Calculated properties

cubic perovskite CaSnO3 (Pm-3m)
functional: DFT-r2SCAN
electron effective mass m*: 0.25 m₀

SnSi4Ge5 (R3m), (0001)-plane biaxial strain: -1%
functional: DFT-PBE
mean atomic volume: 23.0 Å3/atom

niobium(V) oxide (Pmmn)
functional: HSE06+D3(BJ)
theoretical band gap: 3.74 eV
expt.: Nb2O5 (phase not stated): band gap 3.4 eV (n-type)

Cu2ClBr (R-3m)
functional: DFT-PBEsol
elastic constant C33: 72.71 GPa
elastic constant C44: 17.95 GPa
isotropic Poisson ratio (VRH): 0.413
longitudinal sound velocity vl (polycrystalline): 3.768 km/s
transverse sound velocity vt of the polycrystalline aggregate: 1.450 km/s
ΘD (elastic): 189.8 K

W2Mo2Se7Te (Cm), +0.75% biaxial strain in the (100) plane
functional: rVV10
theoretical minimum vertical band gap: 1.075 eV

Co2IrPd2Si5 (P4mm), at 6 GPa
functional: DFT-PBEsol
unit-cell edge length a: 2.821 Å
c: 15.06 Å
volumetric mass density: 9.191 g/cm3
mean nearest-neighbour (NN) spacing: 2.449 Å
shortest center-to-vertex distance in the Pd coordination polyhedron: 2.578 Å
distance from Pd to its farthest first-shell neighbor: 3.046 Å

Ni2PAs (P-6m2), (0001)-plane biaxial strain: +3%
functional: BLYP
mean atomic volume: 15.0 Å3/atom

Co2Ni3Si10 (Immm), +3% uniaxial strain along [100]
functional: DFT (LDA)
remark: doubtful: the average over energy may be far from the value at the Fermi level itself, and can even change the other way
density of states N(E) averaged over approximately EF ± 0.4 eV: 0.188 states/eV per atom

Ba2SrZr2SnO9 (P3m1), at 16 GPa
functional: DFT-PBE
volume change: -8.529 %

B2 zirconium cobalt
functional: DFT-PBE
volumetric mass density: 7.648 g/cm3
mean nearest-neighbour (NN) spacing: 2.767 Å
unit-cell edge length a: 3.195 Å
mean bond length between the Co site and its 8 nearest neighbours: 2.767 Å
expt.: density 7.7 g/cm³, a = 3.181 Å (diffraction)

Sr3Ti2SnO9 (P4/mmm)
functional: MACE-MPA-0 (machine-learned potential)
ΔHf: -2.97 eV/atom

tin dioxide (C2), (001)-plane biaxial strain: +2%
functional: PBE0@PBE
theoretical minimum vertical band gap: 4.706 eV
expt.: unstrained SnO2 (rutile, P42/mnm): band gap 3.7 eV (0 K)